DFT results

## Pd₃TaTi₄ (Pmmm)
r2SCAN meta-GGA results
E_form: -0.39 eV atom⁻¹

## ordered GaAs₀.₂₅P₀.₇₅ (P4̄3m)
r2SCAN meta-GGA results
DOS-weighted average of E − E_VBM over occupied As 4p states: -2.84 eV
3p orbital population per P atom (occupied states): 3.7
DOS-weighted average of E − E_VBM over occupied P 3p states: -3.18 eV

## Bi₂MnO₈Sb (Cmmm)
r2SCAN+U results
magnitude of the spin contribution to the manganese magnetic moment in the presence of SOC: 3.57 μ_B

## Rh2O3(II)-type Fe2O3 (Pbcn)
r2SCAN+U results
compression modulus: 215 GPa
experiment: Fe2O3 (R-3c): bulk modulus = 231 GPa (powder, X-ray diffraction under hydrostatic compression below 30 kbar)

## Ac2(CN2)S2 (C2/m)
r2SCAN meta-GGA results
elastic constant C11: 149 GPa
elastic constant C12: 50.9 GPa
elastic constant C13: 61.7 GPa
elastic constant C22: 98.6 GPa
elastic constant C23: 50.4 GPa
elastic constant C33: 80.1 GPa

## CaMg₃O₁₂Si₄ (C2)
r2SCAN meta-GGA results
elastic constant C46: 10.8 GPa

## CoNi₄Ru (C2/m)
r2SCAN meta-GGA results
modulus of rigidity: 101 GPa
elastic modulus: 262 GPa
Poisson's ratio (μ): 0.30
crystal density: 9.71 g/cc
K: 223 GPa
elastic anisotropy (universal index): 1.4

## CrNb₂Te₄ (C2/m)
r2SCAN meta-GGA results
average Bader volume per Cr atom: 13.1 Å3
average Bader volume per Nb atom: 16.2 Å3
average Bader volume per Te atom: 31.4 Å3

## Co₂PuSi₂ (I4/mmm)
r2SCAN meta-GGA results
ωp: 0.75 eV
rms electron group velocity at EF: 1.14 ×10⁵ m/s
ρ0 × λ: 115 ×10⁻¹⁶ Ω m²
min. plasma freq.: 0.70 eV
ωp,max: 0.84 eV
electrical resistivity times electron mean free path (ρ·λ) for transport along the best axis: 110 ×10⁻¹⁶ Ω m²

## Cs₄Ge₄O₁₇Pa₃ (C2/m)
r2SCAN meta-GGA results
total DOS at the Fermi energy calculated with SOC: 0.41 per eV per atom

## Ba₃Bi₂Sb₂Zn₂ (C2/m)
r2SCAN+rVV10 results
Bi quadrupolar coupling constant CQ (absolute value): 186 MHz
highest Bi NQR frequency: 29.3 MHz
EFG Vzz (Sb): 38.6 ×10²¹ V/m²
EFG asymmetry (Sb): 0.63
Sb quadrupolar coupling constant CQ (absolute value): 507 MHz
highest Sb NQR frequency: 143 MHz

## Ca₂RhY (Amm2)
r2SCAN+rVV10 results
EFG Vzz (Y): 8.53 ×10²¹ V/m²
EFG asymmetry (Y): 0.38
EFG Vzz (Rh): -5.46 ×10²¹ V/m²
EFG asymmetry (Rh): 0.46

## AgAsO₈S₂ (R3̄)
r2SCAN meta-GGA results
4d orbital population per Ag atom (occupied states): 10
DOS-weighted average of E − E_VBM over occupied Ag 4d states: -0.97 eV
4s orbital population per As atom (occupied states): 1.9
DOS-weighted average of E − E_VBM over occupied As 4s states: -8.13 eV
4p orbital population per As atom (occupied states): 1.4
DOS-weighted average of E − E_VBM over occupied As 4p states: -6.59 eV

## Cu₃La₂Pt (Pmm2)
r2SCAN meta-GGA results
unscreened free-carrier plasma energy ħω_p: 4.39 eV
smallest eigenvalue of the unscreened plasma frequency tensor: 3.81 eV
lowest plasmon energy: 11.64 eV
LSPR quality factor −ε′/ε″ (λ = 633 nm): 0.38
absorptance averaged over the solar spectrum in the opaque limit: 40 %
T_vis of a 10 nm film: 37 %

## AgPt₂Zr (P4/mmm)
r2SCAN meta-GGA results
spectral reflectance R(λ) at 450 nm: 50 %
spectral reflectance R(λ) at 550 nm: 55 %
spectral reflectance R(λ) at 633 nm: 48 %
spectral reflectance R(λ) at 650 nm: 46 %

## lammerite (Cu3(AsO4)2) (P21/c)
r2SCAN shifted to the HSE06 gap results
static index of refraction (electronic only): 1.94
high-frequency dielectric constant ε∞: 3.76
refractive index n (λ = 589 nm): 1.99
birefringence Δn at long wavelengths: 0.045
Δn at 589 nm: 0.055
Vd: 23
experiment: refractive index = 1.9 (lammerite, at 589 nm)

## C₅H₈BrIN₂OS (P1̄)
r2SCAN+rVV10 results
average Bader volume per C atom: 7.7 Å3
average Bader volume per H atom: 5.7 Å3
average Bader volume per O atom: 18.5 Å3
average Bader volume per N atom: 13.4 Å3
average Bader volume per S atom: 29.3 Å3
average Bader volume per I atom: 42.5 Å3

## AcBiO₄ (P2₁/c)
r2SCAN meta-GGA results
E_hull: 0.0 meV/atom
atomisation energy per atom: 5.03 eV atom⁻¹
crystal density: 8.78 g/cc
spin-orbit-corrected formation energy per atom: -2.086 eV atom⁻¹

## HfZr3N4 (R-3m)
r2SCAN meta-GGA results
spectral reflectance R(λ) at 450 nm: 83 %
spectral reflectance R(λ) at 550 nm: 93 %
spectral reflectance R(λ) at 633 nm: 95 %
spectral reflectance R(λ) at 650 nm: 96 %

## Ca₁₃F₄₃Y₆ (R3)
r2SCAN meta-GGA results
modulus of rigidity: 40.7 GPa
elastic modulus: 106 GPa
Poisson's ratio (μ): 0.31
crystal density: 3.94 g/cc
K: 91.4 GPa
elastic anisotropy (universal index): 0.19

## SnTa₃V₈ (P3m1)
r2SCAN meta-GGA results
total DOS at the Fermi energy calculated with SOC: 0.90 per eV per atom

## SrCuSi2 (Pnma)
r2SCAN meta-GGA results
density of states at the Fermi level: 0.30 per eV per atom

## EuZnSi (P63/mmc)
r2SCAN meta-GGA results
net magnetization: 2.34 μB per atom

## AuInLu (P6̄2m)
r2SCAN meta-GGA results
NN Au–In separation: 2.80 angstrom
NN Lu–Au separation: 3.03 angstrom